Formula	Symmetry	System	experiment	Method	Remark	Result
Bi5Ga2O5F6	P4/mmm, tetragonal	wavelength: 555, thickness: 200	-	r2SCAN, for the best-conducting or the mean polarisation	-	energy of the lowest plasmon for the best-conducting or the mean polarisation 0.99 eV
Ni2FeF6	P2_1/c, monoclinic	-	-	r2SCAN+U	-	bulk modulus 120 GPa
galena (lead sulfide)	-	-	volume 26.06 Å³/atom (250 K, diffraction)	optB86b-vdW	-	volume 26 Å³ per atom
CoPt8	I4/mmm, tetragonal	j: 0.5, double counting: fixed, bands: r2scan, kelvin: 600	-	r2SCAN+DMFT at 600 K with J = 0.5 eV and a fixed double counting, paramagnetic, with an assumed rate for phonons	with mostly assumed scattering	paramagnet's resistivity at 600 K by DMFT 16 μΩ cm
Hg2ZnIn6P5S4	I-4m2	-	-	r2SCAN+rVV10	-	bulk modulus 64 GPa
Rb3CuSiTe4	P212121	-	-	DFT (r2SCAN)	-	shear modulus 6 GPa; Young's modulus 16 GPa
TaIrSi	Pnma	-	-	DFT (r2SCAN)	-	shear modulus 140 GPa; Young's modulus 359 GPa
MgCo	Fd-3m, cubic	-	-	DFT (r2SCAN)	-	energy of formation 0.0 eV per atom